First-principles data

With PET-OMAD-S (machine-learned potential), we obtain for NaCl-type strontium sulfide an aggregate compressional wave velocity VP of 5.023 km/s, a transverse wave speed cT in a polycrystalline solid of 2.934 km/s and a Debye temperature ΘD from the average sound velocity of 324.5 K.
Calculations on FeSi-type cobalt monosilicide with PET-OMAD-S (machine-learned potential) yield an aggregate compressional wave velocity VP of 7.502 km/s, a transverse wave speed cT in a polycrystalline solid of 4.183 km/s and a Debye temperature ΘD from the average sound velocity of 632.4 K. Experimentally, CoSi (P213) has a Debye temperature of 625 K (single crystal, from elastic constants, from measured low-temperature elastic constants).
Calculations on cubic SrF2 [Fm-3m] (at 6 GPa) with PET-OMAD-S (machine-learned potential) yield an aggregate compressional wave velocity VP of 5.630 km/s, a transverse wave speed cT in a polycrystalline solid of 2.861 km/s and a Debye temperature ΘD from the average sound velocity of 388.8 K. In the lab, SrF2 (Fm-3m) at ambient pressure shows a longitudinal speed of sound of 5.208 km/s (300 K, Hill average of single-crystal elastic constants). In the lab, SrF2 (cubic, Fm-3m) at ambient pressure shows a Debye temperature of 378 K (single crystal). In the lab, SrF2 (fluorite, Fm-3m) at ambient pressure shows a transverse speed of sound of 2.856 km/s (295 K, Hill average of single-crystal constants, ultrasonic pulse).
Calculations on In4SbP3 [P-43m, cubic] with DFT (PBEsol) yield an aggregate compressional wave velocity VP of 4.330 km/s, a transverse wave speed cT in a polycrystalline solid of 2.329 km/s and a Debye temperature ΘD from the average sound velocity of 256.4 K.
Calculations on rock-salt SrO [Fm-3m] with DFT (PBEsol) yield an aggregate compressional wave velocity VP of 5.847 km/s, a transverse wave speed cT in a polycrystalline solid of 3.433 km/s and a Debye temperature ΘD from the average sound velocity of 441.4 K. Experimentally, it has a longitudinal speed of sound of 5.77 km/s (rock salt, polycrystal), a transverse speed of sound of 3.435 km/s (rock salt, single crystal, 298 K, Hill average from single-crystal constants, ultrasonic pulse) and a Debye temperature of 438.5 K (rock salt, 296 K, from elastic constants, Hill average of single-crystal elastic constants, ultrasonic pulse).
Calculations on SrLa3 [Pm-3m, cubic] with DFT (PBEsol) yield an aggregate compressional wave velocity VP of 2.729 km/s, a transverse wave speed cT in a polycrystalline solid of 1.575 km/s and a Debye temperature ΘD from the average sound velocity of 156.0 K.
With DFT (PBEsol), we obtain for TaGa3 [I4/mmm, tetragonal] an aggregate compressional wave velocity VP of 4.946 km/s, a transverse wave speed cT in a polycrystalline solid of 2.876 km/s and a Debye temperature ΘD from the average sound velocity of 382.0 K.
With PET-OMAD-S (machine-learned potential), we obtain for B2 TaMo an aggregate compressional wave velocity VP of 4.503 km/s, a transverse wave speed cT in a polycrystalline solid of 1.943 km/s and a Debye temperature ΘD from the average sound velocity of 257.7 K.
With DFT (PBEsol), we obtain for cubic boron nitride (+3.6% uniaxial strain parallel to [001]) an aggregate compressional wave velocity VP of 15.71 km/s, a transverse wave speed cT in a polycrystalline solid of 10.39 km/s and a Debye temperature ΘD from the average sound velocity of 1862 K. In experiments on unstrained BN (zinc blende, F-43m), the longitudinal speed of sound is 16 km/s (orientational average, inelastic X-ray scattering) and the transverse speed of sound is 10780 m/s (average calculated from measured elastic moduli). In experiments on unstrained BN (zincblende, F-43m), the Debye temperature is 1700 K (derived from infrared spectrum, infrared spectroscopy).
With DFT (PBEsol), we obtain for cubic double perovskite cesium silver indium bromide an aggregate compressional wave velocity VP of 2.963 km/s, a transverse wave speed cT in a polycrystalline solid of 1.488 km/s and a Debye temperature ΘD from the average sound velocity of 155.7 K.
With DFT (PBEsol), we obtain for RuAlN2 [P-4m2, tetragonal] an aggregate compressional wave velocity VP of 7.339 km/s, a transverse wave speed cT in a polycrystalline solid of 3.458 km/s and a Debye temperature ΘD from the average sound velocity of 524.4 K.
Calculations on MgZnO2 [R-3m, rhombohedral] (-1.6% uniaxial strain parallel to [1-100]) with DFT (PBEsol) yield an aggregate compressional wave velocity VP of 7.412 km/s, a transverse wave speed cT in a polycrystalline solid of 4.032 km/s and a Debye temperature ΘD from the average sound velocity of 633.1 K.
Calculations on Y2SbP [P4/mmm, tetragonal] with DFT (PBEsol) yield an aggregate compressional wave velocity VP of 5.050 km/s, a transverse wave speed cT in a polycrystalline solid of 2.944 km/s and a Debye temperature ΘD from the average sound velocity of 330.6 K.
With PET-OMAD-S (machine-learned potential), we obtain for YPb3 [Pm-3m, cubic] an aggregate compressional wave velocity VP of 2.475 km/s, a transverse wave speed cT in a polycrystalline solid of 0.907 km/s and a Debye temperature ΘD from the average sound velocity of 101.2 K.
Calculations on rock-salt HfC [Fm-3m] (at 4 GPa) with PET-OMAD-S (machine-learned potential) yield an aggregate compressional wave velocity VP of 5.991 km/s, a transverse wave speed cT in a polycrystalline solid of 3.578 km/s and a Debye temperature ΘD from the average sound velocity of 514.4 K. When HfC (NaCl type, Fm-3m) at ambient pressure is measured, the Debye temperature is 461 K (298 K, diffraction, X-ray Debye-Waller factors).
Calculations on potassium fluoride (KF) [Fm-3m, cubic] with PET-OMAD-S (machine-learned potential) yield an aggregate compressional wave velocity VP of 4.628 km/s, a transverse wave speed cT in a polycrystalline solid of 2.636 km/s and a Debye temperature ΘD from the average sound velocity of 328.6 K. Experiment gives KF (Fm-3m) a longitudinal speed of sound of 4.64 km/s (at 298 K), a transverse speed of sound of 2.59 km/s (at 298 K) and a Debye temperature of 335 K (from measurements near half the Debye temperature).
With DFT (PBEsol), we obtain for InGaN2 [P-4m2, tetragonal] (+1% biaxial strain parallel to (110)) an aggregate compressional wave velocity VP of 6.170 km/s, a transverse wave speed cT in a polycrystalline solid of 3.334 km/s and a Debye temperature ΘD from the average sound velocity of 466.0 K.
With DFT (PBEsol), we obtain for rock-salt lithium chloride an aggregate compressional wave velocity VP of 5.571 km/s, a transverse wave speed cT in a polycrystalline solid of 3.321 km/s and a Debye temperature ΘD from the average sound velocity of 432.5 K. As measured, it has a longitudinal speed of sound of 5.256 km/s (rock salt, 295 K, Hill average of measured single-crystal constants, ultrasonic pulse), a transverse speed of sound of 3.108 km/s (rock salt, 300 K, Hill average of measured single-crystal constants, ultrasonic pulse) and a Debye temperature of 422 K.
With PET-OMAD-S (machine-learned potential), we obtain for L12 TaIr3 [Pm-3m, cubic] an aggregate compressional wave velocity VP of 5.269 km/s, a transverse wave speed cT in a polycrystalline solid of 3.091 km/s and a Debye temperature ΘD from the average sound velocity of 417.1 K.
With PET-OMAD-S (machine-learned potential), we obtain for lithium oxide (Li2O) [Fm-3m, cubic] an aggregate compressional wave velocity VP of 9.098 km/s, a transverse wave speed cT in a polycrystalline solid of 5.794 km/s and a Debye temperature ΘD from the average sound velocity of 948.1 K.
Calculations on CdAu5 [F-43m, cubic] with PET-OMat-S (machine-learned potential) yield an aggregate compressional wave velocity VP of 2.937 km/s, a transverse wave speed cT in a polycrystalline solid of 1.066 km/s and a Debye temperature ΘD from the average sound velocity of 133.3 K.
With PET-OMat-S (machine-learned potential), we obtain for CsCl-type CaPd [Pm-3m, cubic] an aggregate compressional wave velocity VP of 3.469 km/s, a transverse wave speed cT in a polycrystalline solid of 1.343 km/s and a Debye temperature ΘD from the average sound velocity of 161.3 K.
With DFT (PBEsol), we obtain for Al2AsSb [P-4m2] (-0.75% biaxial strain in the (001) plane) an aggregate compressional wave velocity VP of 5.180 km/s, a transverse wave speed cT in a polycrystalline solid of 2.882 km/s and a Debye temperature ΘD from the average sound velocity of 323.8 K.
With DFT-LDA, we obtain for galena (lead sulfide) an aggregate compressional wave velocity VP of 3.741 km/s, a transverse wave speed cT in a polycrystalline solid of 2.089 km/s and a Debye temperature ΘD from the average sound velocity of 236.6 K. In experiments on PbS (Fm-3m), the longitudinal speed of sound is 3450 m/s (300 K, ultrasonic pulse-echo), the transverse speed of sound is 1910 m/s (NaCl type) and the Debye temperature is 229 K (from elastic constants).
Calculations on AlBP2 [P3m1, trigonal] (+3% uniaxial strain parallel to [1-100]) with DFT (PBEsol) yield an aggregate compressional wave velocity VP of 8.647 km/s, a transverse wave speed cT in a polycrystalline solid of 5.180 km/s and a Debye temperature ΘD from the average sound velocity of 676.1 K.
With DFT (PBEsol), we obtain for Hf3TiNi4Sn4 [P-43m, cubic] an aggregate compressional wave velocity VP of 4.990 km/s, a transverse wave speed cT in a polycrystalline solid of 2.857 km/s and a Debye temperature ΘD from the average sound velocity of 360.8 K.
With DFT (PBEsol), we obtain for Ba2AlGaSi2H2 [Cm, monoclinic] an aggregate compressional wave velocity VP of 4.956 km/s, a transverse wave speed cT in a polycrystalline solid of 3.068 km/s and a Debye temperature ΘD from the average sound velocity of 370.5 K.
Calculations on LiH [Fm-3m] with DFT (PBEsol) yield an aggregate compressional wave velocity VP of 10.78 km/s, a transverse wave speed cT in a polycrystalline solid of 7.323 km/s and a Debye temperature ΘD from the average sound velocity of 1196 K. In the lab, LiH (Fm-3m) shows a longitudinal speed of sound of 10.15 km/s (polycrystal, 298 K, 7Li isotope, Voigt average of single-crystal constants, ultrasound), a transverse speed of sound of 6.83 km/s (polycrystal, 298 K, 7Li isotope, Voigt average of single-crystal constants, ultrasound) and a Debye temperature of 1190 K (calorimetric, 7LiH, low-temperature value).